PBEsol run on B20 NiSi (P213) finished: cell parameter a = 4.469 Å, crystallographic density Dx = 6.456 g/cm³, avg. NN distance rNN = 2.343 Å, minimum distance between any two atoms = 2.343 Å [experiment: NiSi (Pnma): density 5.92 g/cm³]
r²SCAN run on indium lithium oxide (InLiO) (P4/mmm), oxygen-site nitrogen (NO), 1 in 8 finished: ΔE_sub = 4.51 eV
PBE run on ordered Mg₀.₈₇₅Zn₀.₁₂₅ (P-6m2) finished: bulk modulus B0 = 38 GPa
WC run on NbC (P63/mmc) finished: density of states within about 0.4 eV of the Fermi energy = 0.469 states/eV per atom
PBEsol run on intermetallic Fe₃Co₂ (Fmmm), (010) surface, 3.9 Å film finished: near-EF spin polarization = -58.64 %, maximum local spin moment = 2.650 μB
r²SCAN+rVV10 run on Ga3AlAs4 (P-4m2), Fe substituting for Ga (site 2 of 2), under +1% of biaxial strain in the (001) plane, 1 in 12 finished: net spin magnetic moment per cell = 5 μB, maximum local spin moment = 3.425 μB
r²SCAN run on GaAlP2 (R3m), neutral Ga vacancy, 28-atom cell finished: net spin magnetic moment per cell = 2.998 μB, maximum local spin moment = 0.232 μB
PBEsol run on B1 lanthanum phosphide, lanthanum-site strontium (SrLa), 1 in 16 (remark: doubtful) finished: density of states within about 0.4 eV of the Fermi energy = 0.238 states/eV per atom
r²SCAN run on ordered AlP₀.₄As₀.₆ (I-4m2), aluminum-site tin (SnAl) (next to 4 As), 1 in 15 finished: cell parameter a = 3.972 Å, unit-cell parameter c = 28.14 Å, average of the 4 shortest interatomic distances from the doping site = 2.635 Å, change in average atomic volume = 1.491 %
r²SCAN run on 2H-silicon carbide (P6₃mc), (10-10) surface, 5.4 Å film, hydrogen-capped finished: ionization energy = 5.25 eV
PBEsol run on cobalt platinum silicide (CoPtSi₂) (Pmc2₁) finished: density of states within about 0.4 eV of the Fermi energy = 0.268 states/eV per atom
PBEsol run on tungsten digermanide (WGe₂) (I4/mmm) finished: density of states within about 0.2 eV of the Fermi energy = 0.281 states/eV per atom, mean Fermi velocity ⟨vF⟩ = 4.631 10⁵ m/s
PBE run on intermetallic MnCoPtNi (Pmm2), (110) surface, 8.5 Å film (remark: doubtful: it includes the strain energy of another functional's geometry) finished: surface formation energy = 1.91 J/m2
SCAN run on cesium monosilicide (CsSi) (Cmcm), (001) surface, 11.7 Å film finished: density of states within about 0.2 eV of the Fermi energy = 0.270 states/eV per atom
PBEsol run on ordered HgSe₀.₇₅Te₀.₂₅ (P3m1), mercury-site silver (AgHg) (site 1 of 4), 1 in 16 (remark: doubtful: the moment doesn't fit the electron count, so bands are partly filled on this k-mesh) finished: net spin magnetic moment per cell = 0.563 μB, maximum local spin moment = 0.059 μB
r²SCAN run on PbLi₂GeS₄ (I-42m) finished: cell parameter a = 6.517 Å, unit-cell parameter c = 7.863 Å [experiment: a = 6.522, c = 7.76 Å]
LDA run on FeB-type manganese monoboride finished: net magnetization = 0.80 μB per atom [experiment: saturation moment per atom 0.9153 μB (polycrystal, 96.2% dense, 5 K, SQUID magnetometry)]
PBEsol run on vanadium rhenium silicide (VReSi₄), (100) surface slab, about 8 Å thick ({001} on the underlying tetragonal axes), with Sn for the outermost Si finished: density of states within about 0.2 eV of the Fermi energy = 0.667 states/eV per atom
revPBE run on In4AlGaP4As2 (P2), S substituting for As, 1 in 4 finished: theoretical largest Eg near the Fermi energy = 0.773 eV, theoretical HOMO-LUMO gap = 0.000 eV
PBE run on AlN (F-43m) finished: mean clamped-ion dielectric constant = 4.617, direction-averaged n(0) = 2.149, birefringence Δn (ne − no) = 0.000 [experiment: electronic permittivity 4.2 (zinc blende); AlN (P63mc): refractive index 2.11 (at 1550 nm, 300 K)]
HSE06@PBE run on SnSSe (C2/m), isolated sheet, 2 layers finished: theoretical band-gap energy = 1.54 eV [experiment: SnSSe (alloy, P-3m1): band gap 1.59 eV (nanostructure, diffuse reflectance)]
PBE+D3(BJ) run on ordered InSe₀.₅S₀.₅ (P-3m1), isolated sheet, 3 layers finished: harmonic average of the effective mass of holes over crystal directions = 2.091 mₑ
PBE+D3(BJ) run on WMoSe4 (C2/m), sheet, 2 layers finished: avg. NN distance rNN = 2.530 Å, height difference Δz between the highest and lowest atoms = 9.753 Å, mean layer spacing = 6.391 Å
PBEsol run on lanthanum ruthenium silicide (LaRu₂Si₂) (I4/mmm) finished: cell parameter a = 4.201 Å, unit-cell parameter c = 9.864 Å, crystallographic density Dx = 7.576 g/cm³, avg. NN distance rNN = 2.549 Å, minimum distance between any two atoms = 2.377 Å [experiment: a = 4.22, c = 9.951 Å (diffraction)]